compound, symmetry, functional, average volume per atom [Å^3/atom], experiment
KLiO, Cmce, r²SCAN, 14.5, -
tetragonal Sr2MgZr3O9, P4/mmm, r2SCAN+rVV10, 14.0, -
ScWSi, Pnma, r²SCAN, 16.9, -
scheelite-type YAsO4, -, r²SCAN, 11.7, YAsO4 (I41/amd): volume = 12.40 Å³/atom (diffraction)
CaPd3Sn2, C2/m, r²SCAN, 20.5, -
Zr6Ni16Si7, Fm-3m, r²SCAN, 12.7, -
tetragonal MgCdTe2, P-4m2, HSE06, 34.6, -
monoclinic Pb2Pa2O7, Cc, r²SCAN, 17.4, -
tetragonal CuMg2AlSe4, I-4, HSE06, 24.1, -
hexagonal GdPdCd, P-62m, r²SCAN, 22.0, volume = 21.67 Å³/atom (diffraction)
Sc8Sb4Te3, C2/m, r²SCAN, 26.4, -
tetragonal AgZn2AlTe4, I-42m, HSE06+D3, 28.4, -
tetragonal Ba8Sr7CdTi16O48, I4mm, r2SCANh, 12.4, -
monoclinic In3Se2S2, C2/m, r2SCAN+rVV10, 23.5, -
ScTaO4, C2/m, r²SCAN, 13.7, -
Rb2Te3, Pnma, r2SCAN+rVV10, 40.0, volume = 40.83 Å³/atom (diffraction)